DFT results

1. TiInSi in Cmcm: LDA volume 17 Å³ per atom
2. C3 Ca3 Se1 in Cmmm, No. 65, +0.5% uniaxial strain along [010]: vdW-DF-C09 volume 21 Å³ per atom
3. ordered Mg0.25Cd0.75Se0.25Te0.75 in Pmm2, No. 25, +1% uniaxial strain along [010]: PBEsol volume 32 Å³ per atom
4. Au1 Cs1 Mg1 S2 in Cmme, No. 67: PBEsol volume 26 Å³ per atom
5. C1 Ga2 O1 in P-4m2, No. 115: PET-OMat-S (machine-learned potential) volume 13 Å³ per atom
6. Br1 Cl1 Sr1 in R-3m, No. 166, +1% biaxial strain in the (11-20) plane: LDA volume 29 Å³ per atom
7. alpha′-Ag3In in Pm-3m, -0.5% uniaxial strain along [111]: WC (remark: doubtful: the k-mesh, or the interpolation on it, may be too coarse) volume 18 Å³ per atom [observed: unstrained Ag3In (Pm-3m): volume 17.79 Å³/atom (diffraction)]
8. RuPd2NiGe2 in P-4m2: PBEsol volume 14 Å³ per atom
9. Co2VSi3 in P-4m2: r2SCAN volume 13 Å³ per atom
10. Al1 In2 N1 Sb2 in P3m1, No. 156, at 4 GPa: r2SCAN-L volume 25 Å³ per atom
11. ZrTe2 in R-3m: r2SCAN+D3(BJ) volume 31 Å³ per atom
12. RuPtP in F-43m: PET-OMAD-S (machine-learned potential) volume 14 Å³ per atom